1. Zr2Pt2GaSb in I-42d, at 4 GPa: DFT-PBEsol (remark: without LO-TO splitting) highest Γ-point phonon frequency 246 cm-1
2. Ba2SrCaSe4 in P2/m: DFT (r2SCAN) (remark: without LO-TO splitting) highest Γ-point phonon frequency 184 cm-1
3. L12 Fe3Ga, under biaxial strain of -1% in the (001) plane: HSE03 (remark: without LO-TO splitting) highest Γ-point phonon frequency 278 cm-1
4. K2PtF4Cl2 in I4/mmm: DFT (r2SCAN) (remark: without LO-TO splitting) highest Γ-point phonon frequency 572 cm-1
5. AlGaAsSb in Cc: PET-OMAD-S (machine-learned potential) (remark: without LO-TO splitting) highest Γ-point phonon frequency 337 cm-1
6. β-mercury(II) sulfide, +3% biaxial (001) strain at constant perpendicular cell length: Stillinger-Weber (force field) (remark: without LO-TO splitting) highest Γ-point phonon frequency 330 cm-1; vs expt.: HgS (F-43m): highest zone-centre phonon = 177 cm⁻¹ (film, optical spectra)
7. TiTaNb2C2 in P3m1: PET-OMAD-S (machine-learned potential) (remark: without LO-TO splitting) highest Γ-point phonon frequency 647 cm-1
8. ZrTiBr8 in P2, lattice parameters set to HfZrBr8 values: rVV10 (remark: without LO-TO splitting) highest Γ-point phonon frequency 321 cm-1
9. Sn6SiO8 in F-43m: hybrid DFT (HSE06) (remark: without LO-TO splitting) highest Γ-point phonon frequency 833 cm-1
10. SrCu2SiS4 in I-42m, under biaxial strain of +2.4% in the (001) plane: DFT-PBEsol (remark: without LO-TO splitting) highest Γ-point phonon frequency 507 cm-1
11. CaHfSi2O7 in C2: DFT-PBEsol (remark: without LO-TO splitting) highest Γ-point phonon frequency 1011 cm-1
12. Ti4RhPd in P4/mmm: PET-OMat-S (machine-learned potential) (remark: without LO-TO splitting) highest Γ-point phonon frequency 323 cm-1
13. double perovskite barium zinc tungstate, under biaxial strain of +3.6% in the (110) plane: PET-OMAD-S (machine-learned potential) (remark: without LO-TO splitting) highest Γ-point phonon frequency 768 cm-1; vs expt.: unstrained Ba2ZnWO6 (Fm-3m): highest zone-centre phonon = 822 cm⁻¹ (powder, Raman)
14. SbAl3P4 in P3m1: SG4 (remark: without LO-TO splitting) highest Γ-point phonon frequency 447 cm-1
15. AcSCl in F-43m, under biaxial strain of +1% in the (111) plane: r2SCAN+D4 (remark: without LO-TO splitting) highest Γ-point phonon frequency 223 cm-1
16. Hf4ZnC2P in P-6m2: DFT-PBEsol (remark: without LO-TO splitting) highest Γ-point phonon frequency 560 cm-1
17. herzenbergite (stannous sulfide), under biaxial strain of +1.2% in the (010) plane: DFT (r2SCAN) (remark: without LO-TO splitting) highest Γ-point phonon frequency 295 cm-1
18. Ti2AgAl3 in P3m1: EAM (force field) (remark: without LO-TO splitting) highest Γ-point phonon frequency 285 cm-1
19. ScTi5 in P-62m, lattice parameters set to ScZr5 values: PET-OMAD-S (machine-learned potential) (remark: without LO-TO splitting) highest Γ-point phonon frequency 191 cm-1
20. Mo3S5Te in Cm: r2SCAN+D3(BJ) (remark: without LO-TO splitting) highest Γ-point phonon frequency 450 cm-1
21. LiYPtSi in F-43m: AM05 (remark: without LO-TO splitting) highest Γ-point phonon frequency 379 cm-1
22. Nb3Pd2 in I4/mmm, under biaxial strain of +3% in the (001) plane: DFT (r2SCAN) (remark: without LO-TO splitting) highest Γ-point phonon frequency 230 cm-1
23. GaAl3Sb3As in Pmm2: DFT (r2SCAN) (remark: without LO-TO splitting) highest Γ-point phonon frequency 347 cm-1
24. defect chalcopyrite manganese gallium sulfide, under biaxial strain of -3% in the (001) plane: hybrid DFT (HSE06) (remark: without LO-TO splitting) highest Γ-point phonon frequency 369 cm-1